Computed values

Fe2Si (diiron silicide) (P-3m1), +1% isotropic strain within the (0001) plane | PBEsol | net magnetization 0.67 μB per atom
C14H22CuN4 (P-1), at a pressure of 0.5 GPa | M06-SX | net magnetization 0.02 μB per atom
Mg2PSb3 (Cmc2_1) | PET-MAD-S 1.6 (machine-learned potential) | V/N 30.9 Å³/atom
Pt5IrWTa (Amm2) | PBEsol (remark: without LO-TO splitting) | highest optical phonon frequency at Γ 189 1/cm
Ru2Ni2Ti2ZrHf (P-4m2) | PBEsol | C33 216.5 GPa | C44 60.11 GPa | Poisson's ratio (Hill) 0.397 | longitudinal wave velocity of the polycrystalline aggregate 5.059 km/s | isotropic aggregate V_S 2.089 km/s | Debye temperature Θ_D from the average sound velocity 285.1 K
Cd2SnMg2Se5 (I4mm) | HSE06 | calculated bandgap energy 0.00 eV
LuSeO3F (P-1) | PBEsol | mass density 5.793 g/cm³ | average nearest-neighbor distance 1.856 Å | lattice constant a 4.271 Å | lattice parameter b 6.413 Å | c lattice constant 6.818 Å | average Lu-site bond length (7 nearest neighbors) 2.239 Å [experiment: a = 6.45, b = 6.846, c = 4.281 Å (295 K, powder X-ray diffraction, on the paper's own axes)]
FeCoSe3 (Cmc21) | r2SCAN | V/N 15.8 Å³/atom